{"formula": "Ag3BO3-II", "sg": "R-3c, No. 167", "xc": "DFT-r2SCAN", "cell volume per atom [Å³/atom]": 14.4, "observed": "Ag3BO3 (R32): volume = 13.59 Å³/atom (diffraction)"}
{"formula": "CsHgSO4", "sg": "C2/m, No. 12", "xc": "DFT-HSE06", "calculated minimum direct band gap [eV]": 4.77}
{"formula": "CsHfIO6", "sg": "P2/c", "xc": "r2SCAN+rVV10", "cell volume per atom [Å³/atom]": 15.8}
{"formula": "Li17Sr6Ni6", "sg": "Fm-3m", "xc": "DFT-r2SCAN", "E_form [eV atom⁻¹]": 0.12}
{"formula": "CaBi", "sg": "P63/mmc, No. 194", "xc": "DFT-r2SCAN", "magnetic moment [Bohr magnetons per atom]": 0.00}
{"formula": "CH", "sg": "P-3m1", "xc": "DFT-r2SCAN", "magnetic moment [Bohr magnetons per atom]": 0.00}
{"formula": "Y2B3C5", "sg": "Amm2, No. 38", "xc": "isotropic Eliashberg theory in r2SCAN", "superconducting critical temperature Tc (isotropic Migdal–Eliashberg, r2SCAN) [K]": 11.3}
{"formula": "trigonal Li2ZrF6", "xc": "r2SCAN+rVV10", "cell volume per atom [Å³/atom]": 10.8, "observed": "volume = 11.09 Å³/atom (diffraction)"}
{"formula": "ThBeSi", "sg": "P-6m2, No. 187", "case": "pair: Be Si", "xc": "PET-MAD scaled to r2SCAN+rVV10, in a cluster expansion on structures that the potential relaxed and DFT didn't", "disordering temperature T_dis (DFT-scaled MLIP-CE) [K]": 2342, "temperature of complete disorder from a cluster expansion fitted to a machine-learned potential and scaled to DFT [K]": 2475, "antisite defect fraction xAS(1000 K) from a DFT-scaled MLFF cluster expansion [%]": 0.0, "DFT-scaled ordering energy (ML potential cluster expansion) [meV atom⁻¹]": 142}
{"formula": "Na2TlInTe4", "sg": "I-42m, No. 121", "xc": "r2SCAN+rVV10", "cell volume per atom [Å³/atom]": 31.0}
{"formula": "RaBaPt2", "sg": "P-6m2, No. 187", "xc": "DFT-r2SCAN", "E_form [eV atom⁻¹]": -0.83}
{"formula": "ScMo3C3", "sg": "Pm-3m", "xc": "DFT-r2SCAN", "vF (rms) [10⁵ m/s]": 4.60}
{"formula": "RbAg3Te2", "sg": "C2/m, No. 12", "xc": "the Wannier-Mott model (on r2SCAN's masses and permittivity)", "exciton radius in the hydrogenic Wannier-Mott model [Å]": 36.8, "exciton binding energy Eb (Wannier–Mott model) [eV]": 0.026}
{"formula": "Mg2NiPtSb2", "sg": "P-4m2", "xc": "r2SCAN+rVV10", "transport spin polarization (negative if minority spins dominate) [%]": 0.0}
{"formula": "ThBi3Te", "sg": "P4/nmm, No. 129", "xc": "r2SCAN, from the optical spectrum", "intraband plasma frequency [eV]": 4.44}
{"formula": "Ca3Ag3Sb2P", "sg": "P-62m", "xc": "PBEsol, quasi-harmonic to first order", "αL (directional mean, 300 K, PBEsol) [ppm/K]": 19.2, "mode-averaged Grüneisen parameter at room temperature calculated with the PBEsol functional": 2.00}
{"formula": "Zr2Co", "sg": "I4/mcm, No. 140", "xc": "DFT-PBEsol", "direction-averaged CLTE (PBEsol, full QHA, T = 300 K) [ppm/K]": 8.4, "PBEsol percentage of the other modes' thermal expansion cancelled at room temperature by phonons that stiffen on expansion [%]": 0.0, "observed": "linear thermal expansion coefficient = 10.3 10⁻⁶/K (303 to 573 K, high-temperature powder XRD)"}
{"formula": "TiP2OS6", "sg": "Fdd2, No. 43", "xc": "PBEsol, at 300 K with vibrations", "atomic volume at room temperature with phonon contributions (PBEsol) [Å³/atom]": 29.75}
{"formula": "Lu2ScIr3", "sg": "P-3m1", "xc": "isotropic Eliashberg theory in PBEsol", "isotropic Eliashberg Tc [K]": 0.0}
{"formula": "CoSCl8", "sg": "P1", "xc": "DFT-r2SCAN", "calculated minimum direct band gap [eV]": 1.65}
{"formula": "LiTmO2", "sg": "P21/c, No. 14", "xc": "DFT-r2SCAN", "high-frequency dielectric constant ε∞": 3.47, "frequency of the lowest-lying optical mode [cm-1]": 74, "highest optical phonon frequency for q → 0 including the nonanalytic term [cm-1]": 706, "in-phase vibration frequency of Li and its periodic replicas [cm-1]": 378}
{"formula": "Zr3As2S", "sg": "R-3m, No. 166", "xc": "DFT-r2SCAN", "calculated density [g/cm^3]": 6.45, "energy above the lowest-energy combination of other phases [meV atom⁻¹]": 70, "energy of cohesion [eV atom⁻¹]": 5.73, "N(EF) [per eV per atom]": 0.32}
{"formula": "RbBa2LuSi2O8", "sg": "C2/c, No. 15", "xc": "DFT-r2SCAN", "E_form [eV atom⁻¹]": -3.22}
{"formula": "Zr2PI2", "sg": "P-3m1, No. 164", "xc": "the learned potential PET-MAD, at its own relaxed structure and not DFT's", "mean atomic volume of the MLFF-optimized structure [Å³/atom]": 27.07, "formation energy ΔEf with structures relaxed and evaluated by a machine-learned interatomic potential [eV atom⁻¹]": -1.371, "ΔE_MLIP vs. competing phases (all phases MLIP-relaxed) [meV atom⁻¹]": -68}
{"formula": "Ac3AlN", "sg": "Pm-3m, No. 221", "xc": "DFT-r2SCAN", "calculated density [g/cm^3]": 7.96, "energy above the lowest-energy combination of other phases [meV atom⁻¹]": -10, "energy of cohesion [eV atom⁻¹]": 4.48, "N(EF) [per eV per atom]": 0.41}
{"formula": "NaAlSe2", "sg": "I-42d", "xc": "DFT-r2SCAN", "pressure derivative of the highest zone-centre vibrational frequency [cm⁻¹ per GPa]": 9.74, "mode Grüneisen parameter γi for the highest zone-centre optical mode": 0.72, "pressure coefficient of the highest-frequency Raman mode [cm⁻¹ per GPa]": 9.74, "minimum Grüneisen parameter of zone-center modes above 50 cm⁻¹": -0.47, "bulk modulus from hydrostatic compression [GPa]": 28, "maximum zone-center phonon frequency without the nonanalytic correction [cm-1]": 381}
{"formula": "MgAuGa4", "sg": "I4/mcm, No. 140", "xc": "r2SCAN, from the optical spectrum", "intraband plasma frequency [eV]": 5.20}
{"formula": "Cs3AgCl2", "sg": "P4/mmm, No. 123", "xc": "DFT-r2SCAN", "remark": "without LO-TO splitting", "highest phonon wavenumber at q = 0 (without LO–TO splitting) [cm-1]": 145}
{"formula": "LiSbN2", "sg": "Pmc21, No. 26", "xc": "r2SCAN+rVV10", "E_form [eV atom⁻¹]": -0.09}
{"formula": "NaNbN2", "sg": "P2/c, No. 13", "xc": "DFT-r2SCAN", "calculated band gap [eV]": 1.62}
{"formula": "Rb2Li2TiTe4", "sg": "P42/mcm, No. 132", "xc": "r2SCAN+rVV10", "calculated minimum direct band gap [eV]": 1.31}
{"formula": "Sm3TaO7", "sg": "Ama2, No. 40", "xc": "DFT-r2SCAN", "remark": "4f levels left out", "calculated band gap [eV]": 4.07}